First-principles data

[HSEsol] Sr32HfV7N32 in P1: atomic volume = 18 Å³ per atom
[HSE06] Bi2SiO5 in Cmc21: formation enthalpy = -1.8 eV atom⁻¹
[r²SCAN] Bi2MgSnO6 in R3, neutral V_O, O-rich: formation energy = 3.9 eV
[r²SCAN] Sr6Nb7O21 in R-3: surface energy for the energetically favored orientation and termination = 0.73 J/m^2
[r2SCAN+rVV10] Ti3O in P-31c: equilibrium crystal shape (ECS) elongation = 1, ECS flatness = 1.061, fraction of the Wulff shape covered by the predominant {hkl} family = 44 %, mean surface energy of the equilibrium morphology = 2.35 J/m^2, E_form (5 nm NP) = -1.307 eV atom⁻¹, degree of sphericity of the equilibrium crystal habit = 0.93
[a search for surface states (r2SCAN+rVV10)] CdGaSbSe in R3m (remark: may differ on a face or cut of like energy): computed portion of the bandgap spanned by surface states = 0.00 eV, computed energy by which filled surface states extend into the bandgap = 0.00 eV, computed in-gap extent of unoccupied surface states below the bulk CBM = 0.00 eV
[r²SCAN] CaIn in I4/mmm: atomic volume = 28 Å³ per atom
[r²SCAN] Mn3C2 in R-3c: atomic volume = 10 Å³ per atom
[GGA-PBEsol] Ti3AlC2 in P63/mmc: magnetic moment = 0.0 μB/atom
[the study of doping limits (r2SCAN, against HSE06's band edges)] stannite CuZn2InSe4: n-type doping limit (E_CBM − EF) = 0.17 eV, EF − EV at the p-type doping limit = 0.29 eV, lesser of the p-type doping limit above EV and the n-type doping limit below EC = 0.17 eV
[HSE06] Cd5SeS4 in R3m: computed E_gap = 1.7 eV
[r²SCAN] Cu2Ga2Te3Se in C2: G-modulus = 29 GPa, Young's modulus E = 75 GPa
[r2SCAN+rVV10] In24CrAs7Te24 in Cm: formation enthalpy = -0.3 eV atom⁻¹
[r²SCAN] Zr12Nb4C15O in R3m, without spin polarization: density ρ = 6.89 g/cm³, atomization energy per atom = 7.66 eV atom⁻¹, electronic DOS g(EF) = 0.243 per eV per atom
[HSE06+D3] Bi2Se3 in R-3m: computed direct gap Eg^dir = 0.58 eV, bandgap calculated with spin–orbit coupling (SOC) = 0.24 eV, density ρ = 7.98 g/cm³, energy above the lowest-energy combination of other phases = -63 meV/atom [observed: band gap = 0.3 eV (quintuple-layer structure, ARPES), band gap = 0.22 eV (rhombohedral tetradymite, 10 K, luminescence), density = 7.4 g/cm³ (trigonal)]
[r2SCAN+rVV10] Zr2AuSb4 in P-4m2, without spin polarization: density ρ = 8.62 g/cm³, atomization energy per atom = 4.31 eV atom⁻¹, electronic DOS g(EF) = 0.354 per eV per atom
[r²SCAN] Fe13Co3 in P4/mmm, (100) surface: surface energy γ = 2.6 J/m^2
[the study of a molecule's splitting in DFT (r2SCAN, on a path from the gas that only a learned potential relaxed)] Ba4PdIn3 in Pmm2, (001) surface (remark: on the first side of (001)): dissociative adsorption barrier of gas-phase H2S (r2SCAN) = 0.00 eV
[r²SCAN] HT-TiPtGe in Pnma: density ρ = 11.22 g/cm³, energy above the lowest-energy combination of other phases = 131 meV/atom, atomization energy per atom = 5.59 eV atom⁻¹, electronic DOS g(EF) = 0.12 per eV per atom
[r²SCAN] Ru2O5 in C2/c: formation enthalpy = -1.0 eV atom⁻¹
[r²SCAN] (110) TiSnO4 surface in I41md: surface energy γ = 1.1 J/m^2
[r²SCAN] Y15TiO16(O2)8 in Cm: compression modulus = 155 GPa
[r2SCAN+rVV10] Rh5Te8 in P-3m1: computed E_gap = 0.0 eV
[G0W0 with spin-orbit coupling] YGa7Se20 in Cm: computed E_gap = 1.7 eV